First-principles data

Compound, Symmetry, Case, expt., Theory, Remark, Result
Ru2CaP2, I4/mmm, -, -, r2SCAN, -, G-modulus 82 GPa; modulus of elasticity 195 GPa
Al3O3N(11-20) surface, R-3m, -, -, r2SCAN+rVV10, -, specific surface energy 2.7 J m-2
NaLi23Nb8O32, Cm, -, -, HSE06, -, computed bandgap 5.7 eV
AlNi4Ce, Cmmm, -, -, r2SCAN, -, ρ 7.92 g/cc; energy relative to competing phases -8 meV/atom; cohesive energy Ec 4.82 eV/atom; DOS at EF 1.00 per eV per atom
Li3Cu3Al2, R3m, -, -, r2SCAN, -, volume per atom 13 Å³/atom
BeNa2B2O5, C2/c, -, -, an optimally tuned hybrid (PBE-based), -, "computed Eg,dir − Eg,fund (OT hybrid functional) 0.06 eV; tuned fraction of short-range exact exchange 38.0 %; spread of the Wannier function used for tuning 0.90 Å²"
CuErBaS3(130) surface, Cmcm, -, -, r2SCAN, 4f levels left out, ionization potential (IP) 4.0 eV
Sc3Te(010) surface, Cmcm, -, -, r2SCAN, -, specific surface energy 0.9 J m-2
Cu15Mg8MnO32, C2/m, -, -, r2SCAN+U, -, bulk modulus B 88 GPa
MgZr2In5, P4/mmm, -, -, r2SCAN, -, ρ 7.41 g/cc; energy relative to competing phases 22 meV/atom; cohesive energy Ec 3.47 eV/atom; DOS at EF 0.33 per eV per atom
AlHgSbTe, R3m, -, -, r2SCAN+rVV10, -, ρ 6.26 g/cc; energy relative to competing phases 42 meV/atom; cohesive energy Ec 2.66 eV/atom
Be2CdSe3, Fdd2, Se-site As, -, the study of a defect in DD-RSH-CAM (with r2SCAN's lattice and size correction), -, DD-RSH-CAM donor ionization energy 2.66 eV; EA − E_VBM of the defect (DD-RSH-CAM) 1.18 eV; DD-RSH-CAM energy separation between the deepest defect level and the nearer of the VBM and CBM 1.18 eV
Ta, Im-3m, -, volume 18.01 Å³/atom (diffraction), r2SCAN, -, volume per atom 18 Å³/atom
Cr3(PO4)2, P21/c, -, -, r2SCAN+U, -, volume per atom 12 Å³/atom
Nb2Fe3Co, P63/mmc, (0001) surface, -, RPBE, -, O adsorption energy (RPBE) -1.67 eV
Re2NaO6, P4/mmm, -, -, r2SCAN, -, G-modulus 122 GPa; modulus of elasticity 315 GPa